Calculated properties

[DFT-PBEsol] TaWN2 [Pmm2]: lattice constant a = 2.866 Å, lattice constant b = 2.891 Å, lattice constant c = 5.002 Å
[revPBE] (10-10)-oriented MoGe surface [P6/mmm], 15.6 Å film: work function = 4.0 eV
[HSE06@PBE] (11-20)-oriented HfSiC2 surface [P3m1], 5.0 Å film: electron affinity = 2.8 eV
[DFT-PBEsol] (100)-oriented monoclinic AlGaO3 surface, 17.7 Å film: surface energy = 0.6 J/m²
[DFT-PBEsol] CsMnCl3 (caesium manganese chloride) [R3m]: lattice constant a = 7.182 Å, lattice constant c = 26.73 Å; vs observed: a = 7.29, c = 27.48 Å (diffraction)
[DFT-PBE] (11-20)-oriented 2H-ScCuO2 surface, 4.8 Å film (remark: doubtful: it includes the strain energy of another functional's geometry): surface energy = 1.1 J/m²
[DFT-PBE] AgHF2 (silver hydrogen difluoride) [R-3m], (10-10) face, 5.6 Å film: distance between the film's outermost nuclei = 4.235 Å, shortest distance between two atoms = 0.981 Å
[DFT-PBE] vacancy-ordered double perovskite rubidium chloroplatinate: volume = 30 Å³ per atom; vs observed: volume 26.81 Å³/atom (diffraction)